Compound & Symmetry & experimental value & Theory & Remark & Result \\
\hline
calcite-type magnesium carbonate & - & - & HSE06 & - & calculated band gap 7.16 eV \\
Ti3NbP5 & P-62m, No. 189 & - & r2SCAN+rVV10 & - & calculated band gap 0.00 eV \\
Al2IrO5 & P-1, No. 2 & - & r²SCAN & - & volume 9.7 Å³/atom \\
CaBe(CO3)2 & C2221, No. 20 & - & G0W0 from r2SCAN, before the exciton & - & calculated band gap by G0W0, before the exciton 8.95 eV \\
Tl10Sb9Te20 & I4/m, No. 87 & - & HSE06 & - & calculated band gap 0.00 eV \\
La2S5 & P42/mnm & - & r2SCAN+rVV10 & - & magnetic moment 0.00 μB/atom \\
ZrWO4 & P21/c, No. 14 & - & r²SCAN & - & density 8.18 g/cm³; energy above competing phases 23 meV/atom; cohesive energy 7.07 eV/atom; states at Fermi level 0.07 per eV per atom \\
Ni2SiTe4 & I4/mmm, No. 139 & - & r2SCAN+rVV10 & - & density 6.66 g/cm³; energy above competing phases 213 meV/atom; cohesive energy 3.55 eV/atom; states at Fermi level 0.46 per eV per atom \\
Fe4Co8Al3P & Pm-3m, No. 221 & - & r²SCAN & - & shear modulus 118 GPa; Young's modulus 299 GPa \\
FeOCl (iron oxychloride) & Pca21, No. 29 & FeOCl (Pmmn): volume 16.47 Å³/atom (diffraction) & r2SCAN+U & - & volume 21.4 Å³/atom \\
Zn3HfO5 & Pc, No. 7 & - & r²SCAN & - & density 7.25 g/cm³; energy above competing phases 33 meV/atom; cohesive energy 5.10 eV/atom \\
ZnBe2S3 & P61, No. 169 & - & r2SCAN+rVV10 & - & density 3.13 g/cm³; energy above competing phases 23 meV/atom; cohesive energy 4.24 eV/atom \\
Co2PdGa2 & Immm & - & r²SCAN & - & volume 13.2 Å³/atom \\
Co2As2O7 & Cc & - & r2SCAN+U & the crystal is unstable & energy to give off O2 2.77 eV per molecule \\
LaThCo4B4 & F222, No. 22 & - & r²SCAN & - & formation energy -0.41 eV/atom \\
HgBeSe2 & P41212, No. 92 & - & r2SCAN+rVV10 & - & formation energy -0.51 eV/atom \\
CuSn3As5 & P63/mmc, No. 194 & - & r2SCAN+rVV10 & - & magnetic moment 0.00 μB/atom \\
(311) Ti12Mn12C5 surface & F-43m, No. 216 & - & r²SCAN & - & surface energy 2.24 J/m2 \\
Sr2Fe2O5 & Pbcm, No. 57 & - & r2SCAN+U & - & gain of the lowest order found, collinear or not, over the try's own 0.0 meV per magnetic atom; gain of a non-collinear order with the crystal held 0.0 meV per magnetic atom; gain of a non-collinear order over the lowest collinear one 0.0 meV per magnetic atom; gain of a non-coplanar order over the lowest flat or collinear one 0.0 meV per magnetic atom; lead of the lowest order, collinear or not, over parallel spins 238 meV per magnetic atom; magnetisation with spins free to turn 0.00 T \\
Re3Al & Pm-3n, No. 223 & - & PBEsol & - & density 16.85 g/cm³; energy above competing phases 250 meV/atom; states at Fermi level 0.64 per eV per atom \\
(100) SnGeS3 surface & Pnma, No. 62 & - & r2SCAN+rVV10 & - & surface energy 0.27 J/m2 \\
Ba2CuCoN2 & P2/c, No. 13 & - & r²SCAN & - & volume 20.6 Å³/atom \\
Nb2Mn3Zn & P63/mmc & - & r²SCAN & - & bulk modulus 111 GPa \\
Mg13Cd3Zn2Ni3O21 & Cm, No. 8 & - & r2SCAN+U & - & volume 9.8 Å³/atom \\